{"compound": "CsCaCl3", "space_group": "I4/mcm", "method": "r2SCAN+rVV10", "volume [Å³/atom]": 31}
{"compound": "AlPS4", "space_group": "P222", "method": "optB86b-vdW", "magnetic moment [μB/atom]": 0.0}
{"compound": "tetragonal LiInI4", "space_group": "I-4", "method": "DFT-LDA", "largest longitudinal piezoelectric stress coefficient e [C/m²]": 0.10, "largest longitudinal piezoelectric strain coefficient d [pC/N]": 6.7, "largest longitudinal piezoelectric voltage coefficient g [mV m/N]": 115.4, "largest piezoelectric shear coefficient of any cut [pC/N]": 21.8, "hydrostatic piezoelectric coefficient [pC/N]": 0.0, "largest coupling k² of a plate's longitudinal thickness vibration [%]": 0.7}
{"compound": "monoclinic Tl3Ag2BiTe4", "space_group": "C2/m", "method": "r2SCAN+rVV10", "static dielectric constant": 45}
{"compound": "cubic LiBiS2", "space_group": "Fd-3m", "method": "r2SCAN+D4", "electron effective mass [m_e]": 0.39}
{"compound": "SrHCl", "space_group": "P4/nmm", "experiment": "volume 19.55 Å³/atom (diffraction)", "method": "r2SCAN+D3", "volume [Å³/atom]": 19}
{"compound": "orthorhombic CsPbSb", "space_group": "Imm2", "method": "r²SCAN", "formation energy [eV/atom]": -0.5}
{"compound": "tetragonal CaNiN", "space_group": "P4/mmm", "system": "at: M", "method": "r2SCAN, harmonic", "lowest optical phonon at Γ (negative if imaginary) by r2SCAN [cm⁻¹]": 170, "highest phonon at Γ without the LO shift by r2SCAN [cm⁻¹]": 875, "lowest phonon among the waves that double the cell (negative if imaginary) by r2SCAN [cm⁻¹]": 105, "most imaginary phonon (negative, or 0 if there is none) by r2SCAN [cm⁻¹]": 0, "top of the phonon spectrum by r2SCAN [cm⁻¹]": 900, "mean phonon frequency by r2SCAN [cm⁻¹]": 317}
{"compound": "tetragonal InTiSbO6", "space_group": "P42nm", "system": "temperature: 300, bands: hse06, carriers: holes, doping: 19", "method": "strained cells' levels (r2SCAN, without spin-orbit coupling)", "holes' deformation potential [eV]": 1.2}
{"compound": "trigonal Tl2Sb2S", "space_group": "P31m", "method": "r2SCAN+rVV10", "lowest optical vibration at Γ [cm⁻¹]": -7, "highest vibration at Γ, with the longitudinal shift [cm⁻¹]": 223}
{"compound": "cubic Ca4MgRh6Sb6", "space_group": "Im-3m", "system": "species: O2", "method": "r²SCAN", "energy given off on taking up O2 [eV per molecule]": 10.13, "mass that the first step takes up as O2 [%]": 0.9}
{"compound": "CrB-type VB", "method": "r2SCAN, from the Fermi surface", "mean plasma frequency [eV]": 4.13}
{"compound": "tetragonal Na6CdO4", "space_group": "P42/nmc", "method": "r²SCAN", "magnetic moment [μB/atom]": 0.0}
{"compound": "monoclinic Li2Zr5Se8", "space_group": "C2/m", "method": "r²SCAN", "formation energy [eV/atom]": -1.5}
{"compound": "monoclinic LiH2Cl3", "space_group": "C2/c", "method": "r²SCAN", "volume [Å³/atom]": 18}
{"compound": "monoclinic Li3AgCr2O8", "space_group": "C2", "method": "HSE", "calculated least direct gap [eV]": 2.86}
{"compound": "Zn2Al", "space_group": "P63/mmc", "method": "r²SCAN", "formation energy [eV/atom]": 0.0}
{"compound": "hexagonal Pd2BiSb", "space_group": "P-6m2", "method": "r²SCAN", "formation energy [eV/atom]": -0.4}
{"compound": "monoclinic YBi2S4Br", "space_group": "C2/m", "method": "r2SCAN+rVV10", "magnetic moment [μB/atom]": 0.0}
{"compound": "trigonal Pt2Al3", "space_group": "P-3m1", "method": "phonons alone in r2SCAN, at 300 K", "mean free path of electrons at 300 K in r2SCAN [nm]": 30.9}
{"compound": "BiGaO3", "space_group": "R3c", "method": "GGA-PBEsol", "magnetic moment [μB/atom]": 0.0}
{"compound": "triclinic La17Sc15O48", "space_group": "P-1", "method": "r²SCAN", "volume [Å³/atom]": 14}
{"compound": "cubic Os2AlSi", "space_group": "Fm-3m", "method": "GGA-PBEsol", "formation energy [eV/atom]": -0.4}
{"compound": "trigonal NaBiZn2Te4", "space_group": "P-3m1", "method": "r2SCAN+rVV10", "remark": "without LO-TO splitting", "highest zone-center phonon [cm-1]": 199}